First-principles data

Compound & Symmetry & Functional & Remark & Result & measured \\
\hline
γ-CuMoO4 & P-1 & r2SCAN+U & the magnetic order is undecided & max. atomic moment 0.73 μB; saturation magnetization 0.00 T; energy by which FM order is favored over the best competing order -18 meV per magnetic atom & - \\
Ba$_3$Mg$_4$Ag$_2$ & I4/mcm, #140 & r2SCAN+rVV10 & the magnetic order is undecided & max. atomic moment 0.07 μB; saturation magnetization 0.02 T; unsigned degree of spin polarisation at E$_F$ 4 % & - \\
Ac$_5$Rh$_2$O$_{12}$ & C2/m, #12 & r²SCAN & the magnetic order is undecided & max. atomic moment 0.70 μB; saturation magnetization 0.11 T; unsigned degree of spin polarisation at E$_F$ 100 %; energy by which FM order is favored over the best competing order -4 meV per magnetic atom & - \\
Fe3Co9Al4 & Pm-3m & r²SCAN & - & max. atomic moment 3.00 μB; saturation magnetization 1.34 T; unsigned degree of spin polarisation at E$_F$ 82 %; energy by which FM order is favored over the best competing order 146 meV per magnetic atom & - \\
Hg10GeTcSe4S8 & Pc & r2SCAN+rVV10 & - & max. atomic moment 2.95 μB; saturation magnetization 0.00 T; energy by which FM order is favored over the best competing order -26 meV per magnetic atom & - \\
CeSi2 & I41/amd & r²SCAN & the magnetic order is undecided & max. atomic moment 0.81 μB; saturation magnetization 0.17 T; unsigned degree of spin polarisation at E$_F$ 14 %; energy by which FM order is favored over the best competing order 2 meV per magnetic atom & - \\
FeGaV$_2$O$_8$ & C2/m, #12 & r2SCAN+U & - & max. atomic moment 4.01 μB; saturation magnetization 0.00 T; energy by which FM order is favored over the best competing order -5 meV per magnetic atom & - \\
TiV$_2$Tc$_2$ & R-3m, #166 & r²SCAN & - & max. atomic moment 1.30 μB; saturation magnetization 0.00 T; unsigned degree of spin polarisation at E$_F$ 0.00 %; energy by which FM order is favored over the best competing order -47 meV per magnetic atom & - \\
SrMnO$_4$ (strontium manganate(VI)) & P2$_1$/c, #14 & r2SCAN+U & the magnetic order is undecided & max. atomic moment 0.85 μB; saturation magnetization 0.14 T; energy by which FM order is favored over the best competing order 1 meV per magnetic atom & - \\
beta-copper niobate & - & r²SCAN & the magnetic order is undecided & max. atomic moment 0.70 μB; saturation magnetization 0.11 T; energy by which FM order is favored over the best competing order 0.0 meV per magnetic atom & - \\
CaNi$_2$O$_4$ & Cmcm, #63 & r²SCAN & the magnetic order is undecided & max. atomic moment 0.92 μB; saturation magnetization 0.34 T; unsigned degree of spin polarisation at E$_F$ 100 %; energy by which FM order is favored over the best competing order 4 meV per magnetic atom & - \\
Mn$_2$InSbO$_6$ & P1, #1 & r2SCAN+U & - & max. atomic moment 4.20 μB; saturation magnetization 0.00 T; energy by which FM order is favored over the best competing order -12 meV per magnetic atom & Mn2InSbO6 (alloy, R3): ordered moment 3.2 μB (for Mn, 2 K, neutron powder diffraction) \\
Ni$_2$VRe$_2$AsO$_{14}$ & P-31c, #163 & r2SCAN+U+rVV10 & - & max. atomic moment 1.70 μB; saturation magnetization 0.00 T; energy by which FM order is favored over the best competing order -1 meV per magnetic atom & - \\
Y$_{18}$MnMo$_5$O$_{36}$ & P1, #1 & r2SCAN+U & the magnetic order is undecided & max. atomic moment 4.24 μB; saturation magnetization 0.04 T; energy by which FM order is favored over the best competing order -5 meV per magnetic atom & - \\
FeCo$_5$Si$_2$ & P4/mmm, #123 & r²SCAN & - & max. atomic moment 2.99 μB; saturation magnetization 1.32 T; unsigned degree of spin polarisation at E$_F$ 15 %; energy by which FM order is favored over the best competing order 81 meV per magnetic atom & - \\
Ta$_2$WO$_3$ & P4/mmm, #123 & r²SCAN & - & max. atomic moment 0.31 μB; saturation magnetization 0.00 T; unsigned degree of spin polarisation at E$_F$ 0.00 %; energy by which FM order is favored over the best competing order -9.9 meV per magnetic atom & - \\
Sr2Fe4GeAs3 & Pmn21 & r²SCAN & - & max. atomic moment 2.94 μB; saturation magnetization 0.04 T; unsigned degree of spin polarisation at E$_F$ 52 %; energy by which FM order is favored over the best competing order -103.1 meV per magnetic atom & - \\
NbMoCo2Si2 & Pmn21 & r²SCAN & the magnetic order is undecided & max. atomic moment 0.27 μB; saturation magnetization 0.09 T; unsigned degree of spin polarisation at E$_F$ 4 %; energy by which FM order is favored over the best competing order 2 meV per magnetic atom & - \\
Ca$_2$Co$_3$O$_8$ & P2/c, #13 & r2SCAN+U & - & max. atomic moment 0.82 μB; saturation magnetization 0.00 T; energy by which FM order is favored over the best competing order -5 meV per magnetic atom & - \\
Nb$_2$VS$_4$ & Pnnm, #58 & r²SCAN & - & max. atomic moment 2.11 μB; saturation magnetization 0.00 T; unsigned degree of spin polarisation at E$_F$ 0.00 %; energy by which FM order is favored over the best competing order -134 meV per magnetic atom & - \\
Mn$_3$CdB & Pm-3m, #221 & r²SCAN & - & max. atomic moment 3.21 μB; saturation magnetization 1.63 T; unsigned degree of spin polarisation at E$_F$ 23 %; energy by which FM order is favored over the best competing order 62.8 meV per magnetic atom & - \\
LuMn$_{26}$Co$_{27}$ & Pm-3m, #221 & GGA-PBEsol & - & max. atomic moment 2.77 μB; saturation magnetization 2.00 T; unsigned degree of spin polarisation at E$_F$ 80 %; energy by which FM order is favored over the best competing order 39 meV per magnetic atom & - \\
Zn$_3$FeTa$_2$N$_6$ & P2$_1$, #4 & r²SCAN & - & max. atomic moment 3.18 μB; saturation magnetization 0.00 T; energy by which FM order is favored over the best competing order -1 meV per magnetic atom & - \\
CoPdPt$_2$ & P4/mmm, #123 & r²SCAN & - & max. atomic moment 2.27 μB; saturation magnetization 0.63 T; unsigned degree of spin polarisation at E$_F$ 51 %; energy by which FM order is favored over the best competing order 9 meV per magnetic atom & - \\